- Ti₃B₄ (Immm): r²SCAN lowest principal value of ρe-ph at room temperature from the r2SCAN functional 8.38 μΩ cm, maximum-to-minimum directional resistivity ratio from the r²SCAN functional 2.24, phonon contribution to the resistivity at 77 K (Ziman formula, r2SCAN meta-GGA) 0.44 μΩ cm, phonon-limited TCR at room temperature 0.505 % per K, r2SCAN Drude scattering time τ at room temperature 22.8 fs, Drude plasma frequency calculated with r2SCAN 4.07 eV
- PtRhMgSc (P4/nmm): r²SCAN mass per unit volume 9.50 g/cm^3, E_compound − E_competing phases -10 meV atom⁻¹, cohesive energy per atom 5.23 eV per atom, total DOS at the Fermi energy 0.27 per eV per atom
- IrZrSb (F4̄3m): HSE computed band gap 2.08 eV [experiment: optical gap 1.9 eV (diffuse reflectance)]
- K2SeS4 (C2/m): r2SCAN+rVV10 atomic volume 25.0 A^3/atom
- CuI (P4/nmm): r2SCAN+D4 minimum splitting between the top two valence bands near the VBM 0.00 eV, hole effective mass in the lightest direction 0.67 m₀, effective hole mass mh* along the direction of largest mass 1.35 m₀, energy separation to the next band at the valence band maximum 0.00 eV, average in-plane hole effective mass 0.67 m₀ [experiment: CuI (γ, F-43m): hole mass 1.4 m_e]
- CuAlGeSiAs4 (I-4): r²SCAN atomic volume 21.6 A^3/atom
- AcSb₂O₄I (C2/m): r2SCAN+rVV10 atomic volume 20.4 A^3/atom
- ordered HfGeTe₂.₅Se₀.₅ (Cm): r²SCAN ε∞ (r2SCAN) 13.23
- SnCs₂H₂Cl₄ (C2/m), element: Sn: r2SCAN, calibrated ¹¹⁹Sn isomer shift 1.38 mm/s
- GaRh₂Fe₃ (P3̄m1): GGA-PBE maximum on-site magnetic moment 2.97 μB, magnetisation μ0M 1.37 T, magnitude of the spin polarization at the Fermi level 2 %, energy of the lowest non-ferromagnetic order relative to the ferromagnetic state 40 meV per magnetic atom
- NaLiSO₄ (lithium sodium sulfate) (P2₁2₁2₁): r²SCAN net spin moment 0.00 μB/atom
- MgK₂H₄ (I4/mmm): r2SCAN+rVV10 atomic volume 15.3 A^3/atom [experiment: volume 15.82 Å³/atom (diffraction)]
- macedonite (lead titanate), temperature: 300, bands: hse06, carriers: holes, doping: 19: perturbation theory (r2SCAN) ε∞ used in AMSET 5.9
- YSeBr (Pmmn): DD-r2SCANH with spin-orbit coupling energy by which the lowest direct gap exceeds the band gap with the DD-r2SCANH functional 0.00 eV
- cryolite-type sodium yttrium chloride: r²SCAN E_form -2.31 eV per atom
- InRh₄Tb₃ (P4/mmm): a learned potential, quasi-harmonic to first order, on a structure that the potential relaxed and DFT didn't thermal expansion coefficient along the c axis at room temperature from a machine-learned potential 8.4 ppm/K
- TlCN (R3m): HSE computed band gap 3.37 eV
- MgCuBO₃ (P2₁/m): r2SCAN+rVV10 atomic volume 9.7 A^3/atom
- In₂Mg (I4/mmm): GGA-PBEsol atomic volume 23.6 A^3/atom
- Au₃Lu (I4/mmm): r²SCAN E_form -0.69 eV per atom
- AgCs₂P₃O₉ (R3): r2SCAN+rVV10 net spin moment 0.00 μB/atom
- ordered In₁.₅Al₀.₅Se₃ (Pm): G₀W₀@r2SCAN smallest direct quasiparticle gap from G0W0 on top of r2SCAN 1.80 eV, offset of the smallest direct gap above the band gap in G0W0 starting from r2SCAN 0.08 eV
- Y₂GeSi₂ (Immm): anisotropic Eliashberg theory in r2SCAN r2SCAN superconducting critical temperature from the anisotropic Eliashberg equations 0.1 K
- RbSb₄F₁₃ (I4/m): HSE06+D3 computed smallest direct band-gap energy Eg,dir 6.26 eV, mass per unit volume 4.58 g/cm^3, E_compound − E_competing phases 74 meV atom⁻¹